Crystal & Space group & System & measured & Theory & Remark & Result \\
\hline
Mo4NiGaC2 (molybdenum nickel gallium carbide) & P-6m2 & - & - & DFT (r2SCAN) & - & enthalpy of formation 0.0 eV/atom \\
YGe (yttrium germanide) & P6_3/mmc & initially wurtzite & - & DFT-PBEsol & - & volume 31 Å3/atom \\
Mg2HfZrRh2Ga2 & P-4m2 & - & - & PET-OMat-S (machine-learned potential) & - & volume 17 Å3/atom \\
Ta2Co5NiAl4 & I4/mmm & - & - & rev-vdW-DF2 & - & electronic density of states near the Fermi level (within about 0.4 eV) 0.596 states/eV per atom \\
Si5Ge6C & Pm & at 3 GPa & - & DFT (r2SCAN) & - & electronic density of states near the Fermi level (within about 0.4 eV) 0.053 states/eV per atom \\
Y2ScInAs4 (yttrium scandium indium arsenide) & I-4m2 & - & - & GAM & doubtful: it includes the strain energy of another functional's geometry & enthalpy of formation -0.5 eV/atom \\
MnCo2Ge & Fm-3m & +0.8% biaxial strain in the (001) plane & unstrained MnCo2Ge (Fm-3m): ordered moment = 3.25 μB (for Mn, XMCD) & BLYP & - & electronic density of states near the Fermi level (within about 0.2 eV) 0.368 states/eV per atom; mean carrier speed at the Fermi energy 4.748 10⁵ m/s; degree of spin polarisation around EF 79.19 %; largest on-site spin moment 3.048 μ_B; E(ε) − E(0) 0.996 meV/atom; average in-plane normal stress (+ tensile, − compressive) 1.515 GPa \\
AuSi4Sb2 & C2/m & +1% biaxial strain parallel to (001) & - & DFT (r2SCAN) & - & calculated energy band gap 0.0 eV \\
FeRuGa & Cm & - & - & DFT-PBEsol & not the ground state & enthalpy of formation -0.1 eV/atom \\
V-Re compound V2Re7 & P-3m1 & (0001) biaxial strain, ε∥ = -2.4%, ε⊥ = 0 & - & LDA (VWN) & - & calculated energy band gap 0.0 eV \\
Pb2Mn2STe3 & C2/m & - & - & SOGGA & not the ground state; doubtful: it includes the strain energy of another functional's geometry & enthalpy of formation -0.1 eV/atom \\
Y2InGa2Sb5 & I4mm & - & - & LAK & doubtful & electronic density of states near the Fermi level (within about 0.2 eV) 0.393 states/eV per atom \\
Mn-Pd compound Mn3Pd11 & C2/m & - & - & SevenNet-l3i5 (machine-learned potential) & - & enthalpy of formation -0.2 eV/atom \\
Co4Ni & Immm & +1.6% biaxial strain in the (100) plane & - & BEEF-vdW & - & magnetic moment per atom 1.5 μ_B/atom \\
RbAlS2 (rubidium aluminum sulfide) & Ama2 & - & - & DFT (r2SCAN) & - & absorption edge at α = 10 μm⁻¹ 4.941 eV; reflectance at 589 nm 9.597 %; RI at 589 nm 1.898; extinction coefficient k at 589 nm 0.000; RI at 193 nm 2.498; extinction coefficient k at 193 nm 1.052 \\
ZrMo2O8 (zirconium molybdenum oxide) & P-3m1 & uniaxially strained by +1% along [1-100] & - & vdW-DF-C09 & doubtful & harmonic mean of the directional hole effective masses 4.118 m_e \\
CsRbAg6Te4 & C2/m & +1.6% uniaxial strain along [001] & - & DFT-PBEsol & - & calculated energy band gap 1.5 eV \\
Pd-Ga-Pb compound Pd2GaPb3 & Fmm2 & - & - & optPBE-vdW & - & volume 23 Å3/atom \\
NTe & Cmcm & starting from the Cmcm structure & - & hybrid DFT (HSE06) & doubtful: it includes the strain energy of another functional's geometry & enthalpy of formation 1.0 eV/atom \\
Zr2MoCoIr2Si3 & Amm2 & - & - & MACE-MPA-0 (machine-learned potential) & - & enthalpy of formation -0.8 eV/atom \\
Ni3As2Te2 & C2/m & - & - & DFT-PBEsol & - & volume 17 Å3/atom \\
CaLuCuS3 & Cmcm & - & - & DFT (r2SCAN) & - & electron band mass 0.68 m_e \\
C16H48Ge4In2P2 & P-1 & - & - & SOGGA & doubtful: it includes the strain energy of another functional's geometry & enthalpy of formation -0.1 eV/atom \\
Mn2Co4AlGe (manganese cobalt aluminum germanide) & P4/mmm & uniaxial [001] strain of +3%, laterally clamped & - & PBEsol+DMFT & - & largest screened d-shell local moment in the paramagnetic phase 3.413 μ_B; max. d-shell μ_inst 3.596 μ_B \\
Ti-Ag-Al compound TiAg2Al5 & I4/mmm & at the lattice parameters of TiCo2Al5 & - & BEEF-vdW & - & electronic density of states near the Fermi level (within about 0.2 eV) 0.385 states/eV per atom \\
Ga5Al2P3Sb4 & R3m & +2% biaxial strain in the (0001) plane & - & DFT-PBEsol & - & E(ε) − E(0) 7.830 meV/atom; average in-plane normal stress (+ tensile, − compressive) 2.521 GPa \\
H2Pb2O3 & P-3m1 & - & - & RPA@r²SCAN & doubtful: it includes the strain energy of another functional's geometry & enthalpy of formation -1.0 eV/atom \\
Eu-Mg compound EuMg5 & P6/mmm & - & - & DFT-PBEsol & - & degree of spin polarisation around EF 50.76 %; largest on-site spin moment 6.937 μ_B \\
Al5Ga3N8 & C222 & - & - & DFT (LDA) & - & electron band mass 0.33 m_e \\
C14H18Ag2Cl4N2 & C2/m & +1.5% biaxial strain in the (001) plane & - & rVV10 & - & E(ε) − E(0) 0.454 meV/atom; average in-plane normal stress (+ tensile, − compressive) 0.408 GPa \\
Ca-Mg compound Ca5Mg & C2/m & - & - & DFT (r2SCAN) & - & volume 39 Å3/atom \\
Mo2InGaO8 (molybdenum indium gallium oxide) & Imm2 & +4.5% shear, axes [001] and [010] & - & DFT-PBEsol & - & electronic density of states near the Fermi level (within about 0.4 eV) 0.379 states/eV per atom; degree of spin polarisation around EF 39.35 %; largest on-site spin moment 0.547 μ_B; E(ε) − E(0) 7.421 meV/atom; τ_shear 4.688 GPa \\